{"compound": "perovskite barium stannate", "measured": "band gap 3.0 eV (perovskite, approximate), smallest direct gap 3.57 eV (cubic perovskite, single crystal, 300 K, STEM-EELS)", "method": "QSGW with the vertex", "E_g (QSGW with vertex corrections) [eV]": 3.74, "lowest direct QP bandgap (QSGW incl. vertex correction) [eV]": 4.14}
{"compound": "cubic europium cadmium oxide (Eu3CdO)", "space_group": "Pm-3m", "method": "r²SCAN", "magnetization M [μB/atom]": 4.51}
{"compound": "trigonal barium cadmium vanadium oxide (BaCd2V2O8)", "space_group": "P-3", "method": "r2SCAN+U", "shear modulus [GPa]": 13, "Young's modulus [GPa]": 37}
{"compound": "hexagonal Ti-Pb compound Ti3Pb", "space_group": "P63/mmc", "method": "a learned potential, on slabs that it relaxed and DFT didn't", "area-weighted surface energy of the Wulff shape (MLIP-relaxed slabs, no DFT relaxation) [J m-2]": 1.72, "Wulff area fraction of the main facet family from slabs relaxed with a machine-learning potential but not with DFT [%]": 32.9, "flatness of the equilibrium crystal shape from slabs relaxed with a machine-learning potential rather than DFT": 1, "equilibrium crystal shape (ECS) elongation from MLFF-relaxed slabs without DFT relaxation": 1.11, "Wulff shape sphericity (MLIP-relaxed slabs, no DFT relaxation)": 0.94}
{"compound": "monoclinic Lu16O15Se8S", "space_group": "Cm", "system": "(13-1) face", "method": "r²SCAN", "surface energy per unit area [J m-2]": 0.78}
{"compound": "CuTiF6", "space_group": "P-1", "system": "(010) surface", "method": "r2SCAN+U+rVV10", "surface energy per unit area [J m-2]": 0.33}
{"compound": "tetragonal La-Zn-Bi compound La4Zn3Bi8", "space_group": "I-42m", "system": "(101) face", "method": "RPBE", "RPBE-calculated oxygen adsorption energy ΔE_O* [eV]": -0.89}
{"compound": "orthorhombic bismuth molybdenum oxide (Bi2MoO6)", "space_group": "Aea2", "system": "titanium on the bismuth site", "method": "the study of a defect in HSE06 (with r2SCAN's lattice and size correction)", "HSE06 donor charge transition level below the conduction band minimum [eV]": 0.31, "HSE06 depth of the defect's deepest level from the nearer band edge [eV]": 0.31}
{"compound": "La3RuGe3", "space_group": "C2/m", "method": "r²SCAN", "compression modulus [GPa]": 69}
{"compound": "ilmenite potassium metaantimonate", "method": "optB86b-vdW", "computed min. direct gap [eV]": 2.97}
{"compound": "triclinic nickel palladium silicide (Ni7PdSi8)", "space_group": "P-1", "system": "(02-1) face, spin polarization neglected", "method": "r²SCAN", "work function φ [eV]": 4.93}
{"compound": "triclinic bismuth indium aluminum oxide (Bi8In7AlO24)", "space_group": "P1", "method": "r2SCANh", "computed bandgap energy [eV]": 4.14}
{"compound": "monoclinic Mo4Nd2LiRbO16", "space_group": "C2/c", "measured": "volume 14.05 Å³/atom (diffraction)", "method": "r²SCAN", "volume [Å3/atom]": 14.1}
{"compound": "orthorhombic holmium zirconium nitride (Ho3ZrN4)", "space_group": "Cmmm", "method": "r²SCAN", "volume [Å3/atom]": 13.6}
{"compound": "tetragonal B2AsP", "space_group": "I-42d", "system": "(100) face", "method": "r²SCAN", "surface energy per unit area [J m-2]": 1.83}
{"compound": "bcc calcium", "method": "r2SCAN+rVV10", "elongation of the equilibrium morphology": 1, "equilibrium crystal shape (ECS) flatness": 1, "Wulff area fraction of the main facet family [%]": 46, "mean surface energy of the equilibrium morphology [J m-2]": 0.574, "formation energy of a 5 nm nanoparticle [eV per atom]": 0.206, "particle sphericity from the Wulff construction": 0.97}
{"compound": "hexagonal samarium manganese phosphide (Sm2Mn12P7)", "space_group": "P-6", "method": "r²SCAN", "remark": "4f moments left out", "magnetization M [μB/atom]": 0.00}
{"compound": "RuZnB", "space_group": "Fddd", "method": "r2SCAN+rVV10", "volume [Å3/atom]": 12.1}
{"compound": "MgTa2N3", "space_group": "P63/mcm", "system": "(11-22) surface", "method": "LDA", "work function φ [eV]": 4.16}
{"compound": "KSn2Br5", "space_group": "I4/mcm", "system": "(101) surface", "method": "r2SCAN+rVV10", "adsorption energy of CO calculated with this run's functional [eV]": -0.274, "CO bond distance in the adsorbed state [Å]": 1.125}
{"compound": "trigonal GaSrSiH", "space_group": "P3m1", "system": "(11-20) face", "method": "r2SCAN+rVV10", "IP [eV]": 3.95}
{"compound": "monoclinic strontium indium osmium oxide (Sr2InOsO6)", "space_group": "P21/c", "method": "r²SCAN", "elongation of the equilibrium morphology": 1.06, "equilibrium crystal shape (ECS) flatness": 1, "Wulff area fraction of the main facet family [%]": 25, "mean surface energy of the equilibrium morphology [J m-2]": 1.266, "formation energy of a 5 nm nanoparticle [eV per atom]": -2.100, "particle sphericity from the Wulff construction": 0.94}
{"compound": "triclinic Mn-Fe compound Mn2Fe5", "space_group": "P-1", "method": "r²SCAN", "density [g/cm³]": 7.46, "formation energy with respect to competing phases [meV per atom]": 112, "E_coh [eV per atom]": 4.14, "DOS at the Fermi level [per eV per atom]": 0.72}
{"compound": "BaHfN2", "space_group": "P4/nmm", "measured": "band gap 2.17 eV (polycrystal, optical absorption edge)", "method": "HSE06", "computed bandgap energy [eV]": 2.23}